DFT results

1. C2Hf3N2Ti (space group No. 99), substitutional S on the N site (next to 2 Hf and 4 Ti), 1 out of 8: PBE a-axis lattice constant 3.239 Å, c lattice constant 9.192 Å, doped-site bond distance d_avg, averaged over the 6 nearest neighbours 2.477 Å, lattice volume change on a per-atom basis 2.859 %
2. AlAsGa2P2 (space group No. 8): PBEsol a-axis lattice constant 12.94 Å, b 3.907 Å, c lattice constant 5.515 Å
3. nickel monohydride (NiH) (space group No. 225): PBEsol a-axis lattice constant 3.671 Å; vs measured: a = 3.725 Å (β, fcc)
4. full-Heusler Co2SnZr: PBEsol a-axis lattice constant 6.202 Å, mass density 9.126 g cm⁻³, average nearest-neighbour interatomic distance 2.686 Å, minimum distance between any two atoms 2.686 Å; vs measured: a = 6.249 Å, density 8.99 g/cm³ (AlCu2Mn type, X-ray density)
5. Li2Si (space group R-3m): PBEsol a-axis lattice constant 4.333 Å, c lattice constant 18.42 Å
6. HfO4W (space group No. 123): PBE a-axis lattice constant 3.577 Å, c lattice constant 4.928 Å, mass density 11.23 g cm⁻³, average nearest-neighbour interatomic distance 2.153 Å, minimum distance between any two atoms 2.144 Å
7. WMo3S8 (space group Cm), Cl substituting for S (site 6 of 6), 12.5% Cl: PBE+D3(BJ) a-axis lattice constant 10.88 Å, b 6.306 Å, c lattice constant 6.320 Å, doped-site bond distance d_avg, averaged over the 3 nearest neighbours 2.508 Å, lattice volume change on a per-atom basis 0.682 %
8. Mo2SSe3 (space group No. 187), substitutional I on the Se site (site 1 of 3), 5.56% I doping: PBE+D3(BJ) a-axis lattice constant 3.248 Å, c lattice constant 25.32 Å, doped-site bond distance d_avg, averaged over the 3 nearest neighbours 2.754 Å, lattice volume change on a per-atom basis 0.969 %
9. Cd5SSe4 (space group No. 44), substitutional Br on the Se site (site 1 of 2), 12.5% Br doping: r²SCAN a-axis lattice constant 4.339 Å, b 21.76 Å, c lattice constant 6.138 Å, doped-site bond distance d_avg, averaged over the 4 nearest neighbours 2.905 Å, lattice volume change on a per-atom basis 3.085 %
10. Bi4LaMg4Na (space group No. 10), substitutional Te on the Bi site (next to 2 La, 4 Mg and 1 Na), 12.5% Te doping: PBEsol a-axis lattice constant 7.574 Å, b 4.797 Å, c lattice constant 8.238 Å, doped-site bond distance d_avg, averaged over the 7 nearest neighbours 3.140 Å, lattice volume change on a per-atom basis -0.455 %
11. Co3Si (space group P63/mmc): PBEsol a-axis lattice constant 4.890 Å, c lattice constant 3.903 Å; vs measured: a = 4.98, c = 4.07 Å (powder)
12. 2H-moly disulfide (space group No. 194), biaxially strained by +0.75% in the (0001) plane: PBE+D3(BJ) a-axis lattice constant 3.173 Å, c lattice constant 12.06 Å; vs measured: unstrained MoS2 (2H, P63/mmc): a = 3.15, c = 12.3 Å
13. NiCu2Al4 (space group R3m): PBE a-axis lattice constant 2.757 Å, c lattice constant 45.12 Å
14. A15 GaMo3, substitutional Ge on the Ga site, 1 out of 8: PBEsol a-axis lattice constant 4.914 Å, doped-site bond distance d_avg, averaged over the 12 nearest neighbours 2.746 Å, lattice volume change on a per-atom basis -0.031 %
15. CrB-type YbSi (space group Cmcm): r²SCAN a-axis lattice constant 4.340 Å, b 10.49 Å, c lattice constant 3.828 Å; vs measured: a = 4.19, c = 3.77 Å (on the paper's own axes)
16. face-centered cubic palladium, Ni at a substitutional site, 1 out of 27: PBEsol a-axis lattice constant 3.866 Å, doped-site bond distance d_avg, averaged over the 12 nearest neighbours 2.706 Å, lattice volume change on a per-atom basis -0.889 %
17. Hf2YZr (space group No. 25), substitutional W on the Hf site (next to 6 Hf, 2 Y and 4 Zr), 12.5% W doping: r²SCAN a-axis lattice constant 3.244 Å, b 5.146 Å, c lattice constant 5.769 Å, doped-site bond distance d_avg, averaged over the 12 nearest neighbours 3.203 Å, lattice volume change on a per-atom basis -2.309 %
18. Cd6SSe5 (space group R3): r²SCAN a-axis lattice constant 7.466 Å, c lattice constant 21.07 Å
19. CdKSb (space group No. 129), substitutional Te on the Sb site, 1 out of 8: r²SCAN a-axis lattice constant 4.931 Å, c lattice constant 8.089 Å, doped-site bond distance d_avg, averaged over the 4 nearest neighbours 3.143 Å, lattice volume change on a per-atom basis 1.936 %
20. GaIn3SSe3 (space group No. 156), biaxially strained by -1.5% in the ordered crystal's own (0001) plane: PBE+D3(BJ) a-axis lattice constant 3.867 Å, c lattice constant 16.68 Å
21. GeSn (space group No. 11): PBE a-axis lattice constant 7.628 Å, b 4.398 Å, c lattice constant 10.75 Å, mass density 5.287 g cm⁻³, average nearest-neighbour interatomic distance 2.627 Å, β (conventional cell) 90.11 deg
22. WMoReS6 (space group Cm): r2SCAN+D3(BJ) a-axis lattice constant 16.65 Å, b 3.159 Å, c lattice constant 6.376 Å, mass density 6.804 g cm⁻³, average nearest-neighbour interatomic distance 2.382 Å, β (conventional cell) 106.7 deg
23. MgO4Zn3 (space group No. 115), substitutional Ni on the Zn site (site 2 of 2), 1 out of 12: PBE a-axis lattice constant 3.287 Å, c lattice constant 9.105 Å, doped-site bond distance d_avg, averaged over the 4 nearest neighbours 1.977 Å, lattice volume change on a per-atom basis -0.271 %
24. GeSi5 (space group No. 164), substitutional Bi on the Ge site, 1 out of 8: PBEsol a-axis lattice constant 3.873 Å, c lattice constant 19.12 Å, doped-site bond distance d_avg, averaged over the 4 nearest neighbours 2.620 Å, lattice volume change on a per-atom basis 1.315 %